Simulation summary

Compound; Space group; Case; measured; Theory; Remark; Result
orthorhombic Hf1 O6 Pb2 Zr1; Pmm2; -; -; LDA; -; "density 9.326 g/cm3; average nearest-neighbor distance ⟨dNN⟩ 2.116 Å; unit-cell edge length a 4.074 Å; length of lattice vector b 8.151 Å; lattice parameter c 4.183 Å; average Hf-site bond length (5 nearest neighbors) 2.035 Å"
TiMo2SnSe8; C2/m; -; -; r2SCAN; -; average volume per atom 23.4 Å³ per atom
monoclinic Al2 Ga1 N4 Y1; C2/m; fixed YScAl2N4 cell; -; LDA; -; directional harmonic mean hole mass ⟨1/mh*⟩⁻¹ 0.421 m_e
trigonal Cu5 Ni4 Sn3; P3m1; -; -; PET-OMat-S (machine-learned potential); -; average volume per atom 13.7 Å³ per atom
hexagonal sodium bismuthide; P6_3/mmc; -; -; PBEsol; without LO-TO splitting; highest-frequency Γ mode without LO–TO splitting 184 cm^-1
hexagonal C1 F1 K1 O3 Sr1; P-6m2; +1% isotropic strain within the (11-20) plane; unstrained C1 F1 K1 O3 Sr1 (P-6m2): volume 16.07 Å³/atom (293 K, diffraction); PBE; -; average volume per atom 17.0 Å³ per atom
tetragonal C2 Ti1 V1; P4/mmm; -; -; PBEsol; -; enthalpy of formation -0.72 eV/atom
rhombohedral C2 Si1 Ta1; R3m; -; -; PET-OMat-S (machine-learned potential); -; bulk modulus 193 GPa
tetragonal As1 Ba1 Ca1 Lu1 O6; P4_2/mmc; -1% isotropic strain within the (001) plane; -; PBE; -; mean in-plane stress σ∥ (positive = tensile) -3.345 GPa
wurtzite lithium chloride; -; -; -; MACE-MPA-0+D3(BJ) (machine-learned potential); -; second-order elastic constant C44 7.75 GPa
monoclinic Hf2 N3 Ti1; P2/m; -; -; PBE; -; enthalpy of formation -1.73 eV/atom
rhombohedral Cl1 Cu1 Mg1 P1; R3m; -; -; PBE+D3(BJ); -; "electronic density of states near the Fermi level (within about 0.2 eV) 0.265 states/eV per atom; average Fermi velocity 6.210 10⁵ m/s"
LiAgB2Si2; P-3m1; -; -; PBE; -; average volume per atom 13.6 Å³ per atom
trigonal MgSiN2 (magnesium silicon nitride); P3m1; -; -; PET-OMat-S (machine-learned potential); -; enthalpy of formation -0.88 eV/atom
cubic Re1 Ru2 Si1; Fm-3m; -; -; PET-OMat-S (machine-learned potential); without LO-TO splitting; highest-frequency Γ mode without LO–TO splitting 201 cm^-1
In3AlN3As; Pmmm; -; -; LDA; -; enthalpy of formation -0.10 eV/atom